At the revPBE level, HfNbV2O8 [P2/m] (remark: doubtful: the average over energy may be far from the value at the Fermi level itself, and can even change the other way) shows a D(E) averaged from about 0.4 eV below to about 0.4 eV above E_F of 0.519 states/eV per atom.
According to rSCAN, HfTiSe4 [P21/c] (at 6 GPa) has a D(E) averaged from about 0.4 eV below to about 0.4 eV above E_F of 0.173 states/eV per atom.
At the vdW-DF-C09 level, AlB5P6 [Amm2] (at 0.5 GPa) shows a D(E) averaged from about 0.4 eV below to about 0.4 eV above E_F of 0.069 states/eV per atom.
According to r2SCAN, Al₃B₅As₈ [Cm, No. 8] (+1% (010) biaxial strain) has a D(E) averaged from about 0.4 eV below to about 0.4 eV above E_F of 0.079 states/eV per atom, an energy difference ΔE with respect to the unstrained lattice of 2.478 meV per atom and a ⟨σ_∥⟩ (tension positive) of 2.185 GPa.
According to PBE, Co₃Bi₂P₂ [C2/m, No. 12] has a D(E) averaged from about 0.4 eV below to about 0.4 eV above E_F of 0.870 states/eV per atom.
According to MS2, WMoAl₁₀ [P312, No. 149] has a D(E) averaged from about 0.4 eV below to about 0.4 eV above E_F of 0.174 states/eV per atom.
As measured, NiMnSb (F-43m) has an ordered moment of 3.85 μB (for Mn, XMCD sum rules). According to PBE, NiMnSb [I-4m2] (remark: not the ground state) has a D(E) averaged from about 0.4 eV below to about 0.4 eV above E_F of 0.564 states/eV per atom and a maximum local spin moment of 3.747 Bohr magnetons.
According to LDA, RhCo [Imma, No. 74] (remark: doubtful: a missing or small moment may come from starting with too little spin, or none) has a D(E) averaged from about 0.4 eV below to about 0.4 eV above E_F of 1.784 states/eV per atom.
According to r2SCAN+rVV10, Ru₂CoNiSi₈ [P2/m, No. 10] has a D(E) averaged from about 0.4 eV below to about 0.4 eV above E_F of 0.364 states/eV per atom.
At the LDA level, MnVNP [Cc, No. 9] (remark: doubtful: the average over energy may be far from the value at the Fermi level itself, and can even change the other way) shows a D(E) averaged from about 0.4 eV below to about 0.4 eV above E_F of 0.759 states/eV per atom.
At the PBE level, CuIn₂Al₃O₈ [Cm, No. 8] (-0.8% (001) biaxial strain) shows a D(E) averaged from about 0.4 eV below to about 0.4 eV above E_F of 0.115 states/eV per atom, a maximum local spin moment of 0.083 Bohr magnetons, an energy difference ΔE with respect to the unstrained lattice of 1.220 meV per atom and a ⟨σ_∥⟩ (tension positive) of -1.941 GPa.
According to PBEsol, monoclinic Nb₆C₅ (-1.2% (001) biaxial strain) has a D(E) averaged from about 0.4 eV below to about 0.4 eV above E_F of 0.334 states/eV per atom, an energy difference ΔE with respect to the unstrained lattice of 5.986 meV per atom and a ⟨σ_∥⟩ (tension positive) of -6.344 GPa.
At the r2SCAN level, Mn [P4₁32, No. 213] shows a D(E) averaged from about 0.4 eV below to about 0.4 eV above E_F of 1.408 states/eV per atom.
At the r2SCAN level, W₂Mo₂SeTe₇ [Pm, No. 6] shows a D(E) averaged from about 0.4 eV below to about 0.4 eV above E_F of 0.274 states/eV per atom.
At the PBE level, Sc₂CuGa₈ [P4/mmm, No. 123] (lattice fixed to that of Lu₂CuGa₈) shows a D(E) averaged from about 0.4 eV below to about 0.4 eV above E_F of 0.410 states/eV per atom.
At the LDA level, ZrTi2NbSi8 [Pmm2] shows a D(E) averaged from about 0.4 eV below to about 0.4 eV above E_F of 0.345 states/eV per atom.